| crystal | symmetry | system | method | result | observed |
|---|---|---|---|---|---|
| MgGeO2 | Amm2 | - | PBEsol | a 3.005 Å; lattice constant b 3.088 Å; c-axis length 9.966 Å; mass per unit volume 4.630 g/cc; mean NN distance 1.984 Å; min. Ge–1NN distance 1.967 Å | - |
| rock-salt AlSb | Fm-3m | - | PBE | a 5.756 Å; mass per unit volume 5.181 g/cc; mean NN distance 2.878 Å; minimum pair distance r_min around Al sites 2.878 Å | AlSb (cubic, F-43m): density 4.26 g/cm³ (298 K) |
| orthorhombic GeSi3O8 | Cmmm | biaxially strained by -0.8% in the (001) plane | PBEsol | a 5.940 Å; lattice constant b 5.986 Å; c-axis length 5.490 Å; mass per unit volume 4.846 g/cc; mean NN distance 1.782 Å; min. Si–1NN distance 1.763 Å | - |
| orthorhombic VTaK2O6 | Amm2 | biaxially strained by -1.5% in the (001) plane | PBEsol | a 7.479 Å; lattice constant b 5.569 Å; c-axis length 5.789 Å; mass per unit volume 5.593 g/cc; mean NN distance 1.984 Å; min. K–1NN distance 2.683 Å | - |
| rhombohedral yttrium oxide fluoride | - | - | PBEsol | a 3.761 Å; c-axis length 18.74 Å; mass per unit volume 5.378 g/cc; mean NN distance 2.296 Å; min. F–1NN distance 2.407 Å; longest F–X distance (X = first-shell neighbor) 2.693 Å | a = 3.826, c = 18.966 Å (β, rhombohedral), density 5.23 g/cm³ (rhombohedral, powder, X-ray density, X-ray diffraction) |
| monoclinic SrEuSiS4 | P21/m | - | PBE+U | a 6.621 Å; lattice constant b 6.679 Å; c-axis length 8.268 Å; interaxial angle β in the conventional cell 108.0 degrees | - |
| tetragonal Ni2Pd3CoSi3 | I-4m2 | - | PBEsol | a 3.908 Å; c-axis length 16.51 Å; mass per unit volume 7.636 g/cc; mean NN distance 2.384 Å | - |
| tetragonal In4Te2SeS | I-4m2 | biaxially strained by +3% in the (001) plane | PBEsol | a 6.151 Å; c-axis length 11.60 Å; mass per unit volume 6.246 g/cc; mean NN distance 2.821 Å; min. Te–1NN distance 3.009 Å; longest Te–X distance (X = first-shell neighbor) 3.098 Å | - |
| Si3C2Ge | P3m1 | at 4 GPa | rev-vdW-DF2 | a 3.005 Å; c-axis length 20.35 Å; mass per unit volume 3.776 g/cc; mean NN distance 1.966 Å; min. C–1NN distance 1.846 Å; longest C–X distance (X = first-shell neighbor) 1.907 Å | - |
| monoclinic V3TlO8 | P21/m | - | PBE+U | a 5.170 Å; lattice constant b 8.780 Å; c-axis length 8.224 Å; interaxial angle β in the conventional cell 101.8 degrees | a = 4.993, c = 7.78 Å (diffraction, on the paper's own axes) |
| monoclinic ZnSiN2 (zinc silicon nitride) | P21/c | biaxially strained by -0.5% in the (001) plane | PBE | a 5.346 Å; lattice constant b 6.241 Å; c-axis length 5.327 Å; mass per unit volume 4.543 g/cc; mean NN distance 1.816 Å; min. Zn–1NN distance 1.979 Å | - |
| tetragonal VTi3O8 | P-4m2 | uniaxial strain ε = +3% along [001] | PBE | a 3.754 Å; c-axis length 9.919 Å; mass per unit volume 3.831 g/cc; mean NN distance 1.932 Å; min. O–1NN distance 1.920 Å; longest O–X distance (X = first-shell neighbor) 2.046 Å | - |
| trigonal GaInAsBi | P3m1 | - | LDA | a 4.321 Å; c-axis length 7.123 Å; mass per unit volume 6.755 g/cc; mean NN distance 2.555 Å; min. In–1NN distance 2.633 Å; longest In–X distance (X = first-shell neighbor) 2.865 Å | - |
| GaIn3Te4 | - | two-dimensional structure | PBE | a 4.303 Å; lattice constant b 7.457 Å; mean NN distance 2.760 Å; thickness excluding van der Waals radii 5.564 Å; min. In–1NN distance 2.661 Å; longest In–X distance (X = first-shell neighbor) 2.894 Å | - |
| zincblende SnGe | - | - | PBE | a 6.220 Å; mass per unit volume 5.280 g/cc; mean NN distance 2.694 Å | - |
| In2PAs | P3m1 | - | r2SCAN | a 4.247 Å; c-axis length 20.81 Å; mass per unit volume 5.142 g/cc; mean NN distance 2.584 Å; min. In–1NN distance 2.559 Å; longest In–X distance (X = first-shell neighbor) 2.641 Å | - |